Computed values

RuCo2Al3 in P4/mmm, No. 123 | DFT (LDA) | theoretical electronic band gap: 0.00 eV
FeNi5 in P4/mmm, No. 123, biaxial ε∥ = +3%, (001) plane | DFT-PBEsol | V/N: 10.8 Å^3/atom
Ti4CoCu3 in Pmm2 | PET-OMat-S (machine-learned potential) (remark: without LO-TO splitting) | top zone-centre optical mode: 312 cm^-1
La2O2Te in I4/mmm, No. 139 | DFT-r2SCAN | V/N: 22.4 Å^3/atom [expt.: volume = 22.13 Å³/atom (diffraction)]